First-principles data

Task: estimate the rev-vdW-DF2 result for the (001) face of rocksalt ZrN in Fm-3m (9.1 Å film).
Answer: specific surface energy 1.8 J/m²

Q: What does PBE give for the (010) face of ZnCd2SeTe2 in Imm2 (4.3 Å film)?
A: The ionization energy is 5.1 eV.

Task: estimate the RPBE result for the (010) face of Si2N2O in Cmc21 (11.0 Å film).
Answer: ionization energy 6.4 eV

When HfO2 (phase not stated) is measured, the electron affinity is 2.7 eV.
Q: What does PW91 give for the (010) face of m-HfO2 (10.4 Å film) (remark: doubtful: the cell's symmetry or starting geometry may have kept it from a lower structure)?
A: The electron affinity χ is 2.0 eV.

Q: What does PBE give for a neutral Zn-on-Pd antisite (site 1 of 2) in Pd2Zn in Pnma (24-atom cell, Pd-rich)?
A: The formation energy is 1.5 eV.

Q: What does r²SCAN+rVV10 give for Bi substituting for Te (site 1 of 2) in InGaSeTe in P1 (1 in 8) (remark: doubtful: it includes the strain energy of another functional's geometry)?
A: The ΔE_sub is 1.5 eV.

Q: What does PET-OMAD-S (machine-learned potential) give for Sr3Zn6Sb2As4 in C2/m?
A: The average volume per atom is 23 Å3/atom.

Task: estimate the HSE06@PBE result for a (110)-oriented film of PtCs2Br6 (about 8 Å thick (on the ordered crystal's own axes), with Cl for the outermost Br).
Answer: calculated smallest direct gap 2.857 eV

When Li2SiO3 (Cmc21) is measured, the density is 2.52 g/cm³ (298 K) and a = 9.394, b = 5.404, c = 4.649 Å (298 K, diffraction, on the paper's own axes).
Task: estimate the PBEsol result for Li2SiO3 in Cmc21.
Answer: ρ 2.534 g/cm3, nearest-neighbor distance averaged over all atoms 1.726 angstrom, cell parameter a 9.391 angstrom, lattice parameter b 5.382 angstrom, lattice parameter c 4.666 angstrom and mean interatomic distance between silicon and its 4 nearest neighbouring atoms 1.649 angstrom

Task: estimate the PBEsol result for a (010) film of SnO2 (about 12 Å thick, with Se for the outermost O).
Answer: electronic density of states near the Fermi level (within about 0.2 eV) 0.083 states/eV per atom

Q: What does PBE give for the (11-20) face of PdCo in P-6m2 (6.6 Å film)?
A: The net spin moment is 1.1 μB per atom.

Task: estimate the PBE result for a neutral B interstitial in Al2Mg in Cmmm (36-atom cell).
Answer: electronic density of states near the Fermi level (within about 0.4 eV) 0.393 states/eV per atom

Task: estimate the SCAN result for the (010) face of Al2GeSiO7 in Cm (11.8 Å film) (remark: doubtful: it includes the strain energy of another functional's geometry).
Answer: specific surface energy 2.0 J/m²

Q: What does r2SCAN give for the (11-20) face of CoRh in R-3m (9.1 Å film)?
A: The electronic density of states near the Fermi level (within about 0.2 eV) is 0.913 states/eV per atom, the spin polarization near the Fermi level is -59.40 % and the largest single-site spin moment (m_max) is 2.167 μ_B.

Task: estimate the r²SCAN+D3(BJ) result for Bi substituting for Nb in 1T-NbSe2 in P-3m1 (25% Bi).
Answer: cell parameter a 3.709 angstrom, lattice parameter c 6.068 angstrom, ⟨d⟩ from the doped site to its 6 NNs 2.805 angstrom and ΔV_atom/V_atom 10.48 %

Q: What does LAK give for WNbO4 in P-421m?
A: The calculated bandgap energy is 0.0 eV.